compound, space group, measured, theory, remark, result
InSr11Ba24O36, "Pm, No. 6", -, r2SCAN meta-GGA, the magnetic order is undecided, largest local moment 0.09 μB; spontaneous magnetization 0.01 T
CeScO3, Pnma, -, r2SCAN meta-GGA, the magnetic order is undecided, largest local moment 0.94 μB; spontaneous magnetization 0.18 T
NpAc6O12, "R-3, No. 148", -, r2SCAN meta-GGA, the magnetic order is undecided, largest local moment 1.05 μB; spontaneous magnetization 0.03 T; E(lowest non-FM order) − E(FM) 0.0 meV per magnetic atom
Sr2ZnReO6, I4/m, -, r2SCAN meta-GGA, -, largest local moment 0.44 μB; spontaneous magnetization 0.09 T; spin polarization ratio at the Fermi energy (absolute value) 100 %; E(lowest non-FM order) − E(FM) 4 meV per magnetic atom
TiGdNaO4, "Pbcm, No. 57", -, r2SCAN+U, -, largest local moment 6.83 μB; spontaneous magnetization 0.00 T; E(lowest non-FM order) − E(FM) -3 meV per magnetic atom
ReNiBa2O6, "Fm-3m, No. 225", "saturation moment per atom = 0.1 μB; ReNiBa2O6 (six-layer hexagonal, P3m1): ordered moment = 1.6 μB (for Ni, along c, neutron powder diffraction)", r2SCAN meta-GGA, the magnetic order is undecided, largest local moment 1.70 μB; spontaneous magnetization 0.27 T; spin polarization ratio at the Fermi energy (absolute value) 100 %; E(lowest non-FM order) − E(FM) 2 meV per magnetic atom
Ir7CdMg8F48, "R-3, No. 148", -, r2SCAN meta-GGA, the magnetic order is undecided, largest local moment 0.64 μB; spontaneous magnetization 0.13 T; spin polarization ratio at the Fermi energy (absolute value) 100 %; E(lowest non-FM order) − E(FM) 0.0 meV per magnetic atom
MnZn35O36, "P3m1, No. 156", -, r2SCAN meta-GGA, the magnetic order is undecided, largest local moment 3.97 μB; spontaneous magnetization 0.07 T; E(lowest non-FM order) − E(FM) 0.0 meV per magnetic atom
GaNi8Tl7Na8F48, "P312, No. 149", -, HSE06 hybrid DFT, the magnetic order is undecided, largest local moment 1.76 μB; spontaneous magnetization 0.00 T; E(lowest non-FM order) − E(FM) 0.0 meV per magnetic atom
L21 SnVCo2, -, saturation moment per atom = 0.302 μB (L2_1 Heusler), r2SCAN meta-GGA, -, largest local moment 1.20 μB; spontaneous magnetization 0.66 T; spin polarization ratio at the Fermi energy (absolute value) 100 %; E(lowest non-FM order) − E(FM) 82 meV per magnetic atom
Be31CrO32, Cm, -, r2SCAN meta-GGA, the magnetic order is undecided, largest local moment 2.90 μB; spontaneous magnetization 0.10 T; E(lowest non-FM order) − E(FM) 0.0 meV per magnetic atom
ferropseudobrookite (iron dititanate), -, -, HSE06 hybrid DFT, -, largest local moment 3.41 μB; spontaneous magnetization 0.00 T; E(lowest non-FM order) − E(FM) -15 meV per magnetic atom
CuBa4, "Cmce, No. 64", -, r2SCAN meta-GGA, -, largest local moment 0.07 μB; spontaneous magnetization 0.02 T; spin polarization ratio at the Fermi energy (absolute value) 25 %
MnGd6Po2, "P-62m, No. 189", -, r2SCAN meta-GGA, -, largest local moment 7.58 μB; spontaneous magnetization 1.93 T; spin polarization ratio at the Fermi energy (absolute value) 25 %; E(lowest non-FM order) − E(FM) -143 meV per magnetic atom
Gd2BeSi3, Fmmm, -, r2SCAN meta-GGA, -, largest local moment 7.10 μB; spontaneous magnetization 0.00 T; spin polarization ratio at the Fermi energy (absolute value) 0.00 %; E(lowest non-FM order) − E(FM) -24 meV per magnetic atom
Gd2Co7-type Ni7Y2, -, "ordered moment = 0.06 μB (polycrystal, for Ni, 4 K, SQUID magnetisation at 50 kOe), saturation moment per atom = 0.06244 μB (3-layer polytype, polycrystal, 5 K, magnetisation to 9 T)", r2SCAN meta-GGA, the magnetic order is undecided, largest local moment 0.48 μB; spontaneous magnetization 0.16 T; spin polarization ratio at the Fermi energy (absolute value) 41 %; E(lowest non-FM order) − E(FM) 2 meV per magnetic atom
LiGdO2, Pnma, -, r2SCAN meta-GGA, -, largest local moment 6.83 μB; spontaneous magnetization 0.00 T; E(lowest non-FM order) − E(FM) -3 meV per magnetic atom
Sm16RuZn7Sb32, I-42m, -, r2SCAN+rVV10, 4f moments left out; the magnetic order is undecided, largest local moment 0.73 μB; spontaneous magnetization 0.00 T; spin polarization ratio at the Fermi energy (absolute value) 0.00 %; E(lowest non-FM order) − E(FM) -3 meV per magnetic atom
CoAs2O6, "P-31m, No. 162", "ordered moment = 2.66 μB (for Co, low-temperature neutron powder diffraction)", r2SCAN+rVV10, -, largest local moment 2.62 μB; spontaneous magnetization 0.00 T; E(lowest non-FM order) − E(FM) -13 meV per magnetic atom
Ir2Mn, "I4/mmm, No. 139", -, r2SCAN meta-GGA, -, largest local moment 3.40 μB; spontaneous magnetization 0.00 T; spin polarization ratio at the Fermi energy (absolute value) 0.00 %; E(lowest non-FM order) − E(FM) -207 meV per magnetic atom
Be8FeGe3Si4P16, "I-4, No. 82", -, r2SCAN meta-GGA, the magnetic order is undecided, largest local moment 3.21 μB; spontaneous magnetization 0.09 T; spin polarization ratio at the Fermi energy (absolute value) 100 %; E(lowest non-FM order) − E(FM) 13 meV per magnetic atom
AlFeNb, "Amm2, No. 38", -, r2SCAN meta-GGA, -, largest local moment 2.42 μB; spontaneous magnetization 0.26 T; spin polarization ratio at the Fermi energy (absolute value) 24 %; E(lowest non-FM order) − E(FM) -37 meV per magnetic atom
Ni13Y3B2, "P6/mmm, No. 191", "Ni13Y3B2 (phase not stated): saturation moment per atom = 0.0139 μB (5 K, in 5 T, weak ferromagnetism)", r2SCAN meta-GGA, the magnetic order is undecided, largest local moment 0.49 μB; spontaneous magnetization 0.00 T; spin polarization ratio at the Fermi energy (absolute value) 0.00 %; E(lowest non-FM order) − E(FM) -2 meV per magnetic atom
Mn6Si2B, "P-62m, No. 189", -, DFT (PBEsol), the magnetic order is undecided, largest local moment 1.80 μB; spontaneous magnetization 0.00 T; spin polarization ratio at the Fermi energy (absolute value) 0.00 %; E(lowest non-FM order) − E(FM) -2 meV per magnetic atom
MnCs2As2, "Ibam, No. 72", -, r2SCAN meta-GGA, the magnetic order is undecided, largest local moment 3.46 μB; spontaneous magnetization 0.19 T; spin polarization ratio at the Fermi energy (absolute value) 100 %; E(lowest non-FM order) − E(FM) 1 meV per magnetic atom
AlCo2O4, "Imma, No. 74", -, r2SCAN meta-GGA, -, largest local moment 2.39 μB; spontaneous magnetization 0.00 T; E(lowest non-FM order) − E(FM) -19 meV per magnetic atom
V3KO7, "Pmmn, No. 59", -, r2SCAN meta-GGA, the magnetic order is undecided, largest local moment 0.62 μB; spontaneous magnetization 0.15 T; E(lowest non-FM order) − E(FM) -1 meV per magnetic atom
Ni4Co3Hf2, "C2, No. 5", -, r2SCAN meta-GGA, -, largest local moment 1.55 μB; spontaneous magnetization 0.48 T; spin polarization ratio at the Fermi energy (absolute value) 36 %; E(lowest non-FM order) − E(FM) 28.1 meV per magnetic atom
CoFe6Si, "R3m, No. 160", -, r2SCAN+rVV10, -, largest local moment 2.81 μB; spontaneous magnetization 2.13 T; spin polarization ratio at the Fermi energy (absolute value) 34 %; E(lowest non-FM order) − E(FM) 48 meV per magnetic atom
ZnNi8Np3, "R3m, No. 160", -, r2SCAN meta-GGA, -, largest local moment 3.39 μB; spontaneous magnetization 0.02 T; spin polarization ratio at the Fermi energy (absolute value) 19 %; E(lowest non-FM order) − E(FM) -14 meV per magnetic atom
Ti3Ge2, "P4/mbm, No. 127", -, r2SCAN meta-GGA, the magnetic order is undecided, largest local moment 0.40 μB; spontaneous magnetization 0.00 T; spin polarization ratio at the Fermi energy (absolute value) 0.00 %; E(lowest non-FM order) − E(FM) -5 meV per magnetic atom
Sr2CuFeO3S, P4/nmm, "ordered moment = 3.42 μB (for Fe, 1.5 K, neutron powder diffraction)", r2SCAN meta-GGA, -, largest local moment 3.61 μB; spontaneous magnetization 0.00 T; E(lowest non-FM order) − E(FM) -260 meV per magnetic atom